At the DFT (r2SCAN) level, NiMg11Sr (space group C2/m) shows a g(EF) of 0.58 per eV per atom. Experiment gives Rb2ThAs2O8 (P21/c) a volume of 15.96 Å³/atom (293 K, diffraction). At the DFT (r2SCAN) level, Rb2ThAs2O8 (space group P2_1/c) shows a volume of 16.1 Å^3/atom. At the r²SCAN+rVV10 shifted to the HSE06 gap level, SiOF2 (space group P2_1) shows a long-wavelength refractive index of 1.40, an electronic dielectric constant of 1.96, a n at 589 nm of 1.40, an optical anisotropy Δn in the long-wavelength limit of 0.009, a birefringence at a wavelength of 589 nm of 0.009 and a V-number of 110. According to DFT (r2SCAN), Cr3AsN (space group I4/mcm) has a Js of 0.21 T and a Fermi-level spin polarization of -13 %. According to DFT (r2SCAN), Sr5LaIn6 (space group Cmmm) has a La 5d orbital occupancy per atom of 2.2, a barycentre of the filled part of the La 5d band referenced to the Fermi energy of -1.89 eV, a La 4f orbital occupancy per atom of 0.1, a barycentre of the filled part of the La 4f band referenced to the Fermi energy of -0.86 eV, an In 5s orbital occupancy per atom of 1.5 and a barycentre of the filled part of the In 5s band referenced to the Fermi energy of -5.21 eV. At the DFT (r2SCAN) level, NiCo2Nb2 (space group Immm) shows a maximum spin moment within an atomic sphere of 0.86 μB. According to DFT (r2SCAN), ordered LaPd2In0.5Ga1.5 (space group P-4m2) has an average QTAIM atomic volume of La of 22.4 Å^3, an average QTAIM atomic volume of Pd of 22.3 Å^3, an average QTAIM atomic volume of In of 20.1 Å^3 and an average QTAIM atomic volume of Ga of 16.6 Å^3. According to DFT (r2SCAN), Zr2N (space group R-3m) has a colour parameter L* of 75, an a* coordinate in CIELAB color space of 2, a yellowness (b*) of 6 and a C*ab of 6. According to r²SCAN+U+rVV10, CrTlK2I6 (space group R-3) has a volume of 40.6 Å^3/atom. According to r²SCAN+rVV10, ScCdKCl6 (space group P-31c) has a ⟨q_Bader⟩(K) of 0.88 e, a ⟨q_Bader⟩(Cd) of 1.24 e, a ⟨q_Bader⟩(Sc) of 2.03 e and a ⟨q_Bader⟩(Cl) of -0.69 e. According to DFT (r2SCAN), Ga2Rh2La (space group I4/mmm) has a real part ε1 of the complex permittivity for 633 nm light of -1.0 and an imaginary relative permittivity (2nk) at 633 nm of 21. At the DFT (r2SCAN) level, Rh6RuCo (space group P4/mmm) shows a single-crystal elastic constant C11 of 503 GPa, a single-crystal elastic constant C12 of 112 GPa, a single-crystal elastic constant C13 of 197 GPa, a single-crystal elastic constant C33 of 436 GPa, a single-crystal elastic constant C44 of 205 GPa and a single-crystal elastic constant C66 of 114 GPa. At the r²SCAN+rVV10 shifted to the HSE06 gap level, SnURb2Se4 (space group P2/m) shows a calculated absorption onset relative to the band gap of 0.37 eV, an optical absorption edge at 10 μm⁻¹ (direct transitions only) of 2.31 eV, a direct absorption coefficient at 589 nm of 2.4 per μm and an ideal PCE at 0.5 μm absorber thickness (direct transitions only) of 19.4 %. At the DFT (r2SCAN) level, hexagonal La(OH)3 (space group P63/m) shows a volume of 10.2 Å^3/atom. According to DFT (r2SCAN), Fr2EuF4 (space group I4/mmm) has a net magnetic moment μ of 0.99 μ_B/atom. At the DFT (r2SCAN) level, PuBa2CsO6 (space group P2_1/c) shows a site-resolved magnetic moment (Pu) of 1.17 μB. At the DFT (r2SCAN) level, ZnCoY3 (space group P-1) shows a partial DOS of Y 4d states at EF per eV and Y atom of 0.77, a partial DOS of Co 3d states at EF per eV and Co atom of 0.51 and a partial DOS of Zn 3d states at EF per eV and Zn atom of 0.011. At the r²SCAN+rVV10 level, Cu2Bi2CaO4Se2 (space group I4/mmm) shows an electric field gradient Vzz at O of -8.21 ×10²¹ V/m², an oxygen electric field gradient (EFG) asymmetry parameter of 0.97, an absolute value of eQV_zz/h at the oxygen nucleus of 5.08 MHz, a highest ν_NQR(O) of 1.35 MHz, an electric field gradient Vzz at Se of -11.8 ×10²¹ V/m² and a selenium electric field gradient (EFG) asymmetry parameter of 0.00. According to DFT (r2SCAN), Sn2BiBa3O9 (space group P-3m1) has a ⟨q_Bader⟩(Ba) of 1.59 e, a ⟨q_Bader⟩(Bi) of 2.28 e, a ⟨q_Bader⟩(Sn) of 2.53 e and a ⟨q_Bader⟩(O) of -1.35 e. At the r²SCAN+U+rVV10 level, CrRbH2F6 (space group C2/c) shows a NN H–F separation of 0.97 Å, a NN Cr–F separation of 1.87 Å and a NN Rb–F separation of 2.78 Å. According to DFT (r2SCAN), Mn2RuIr (space group P4/mmm) has a shear elastic modulus of 129 GPa, a modulus of elasticity in tension of 320 GPa, a negative ratio of transverse to axial strain of 0.24, a calculated density of 12.5 g/cc, a K of 208 GPa and a universal anisotropy factor AU of 1.2. According to DFT (r2SCAN), ZnNb3N (space group Cmcm) has a partial DOS of Nb 4d states at EF per eV and Nb atom of 0.64, a partial DOS of Zn 3d states at EF per eV and Zn atom of 0.025 and a partial DOS of N 2p states at EF per eV and N atom of 0.059. According to DFT (r2SCAN), BaZnP2 (space group I4/mmm) has a plasma frequency of 3.59 eV, a √⟨v_F²⟩ of 9.21 ×10⁵ m/s, a ρ·λ of 45.0 ×10⁻¹⁶ Ω m², a minimum plasma frequency of 0.20 eV, a largest principal value of ωp of 4.40 eV and a best-axis ρλ of 30.3 ×10⁻¹⁶ Ω m². At the DFT (r2SCAN) level, La6PdZn5 (space group Cmmm) shows an interband part of Im ε(ω) at a photon energy of 3 eV of 8.4 and an interband part of Im ε(ω) at a photon energy of 5 eV of 7.7.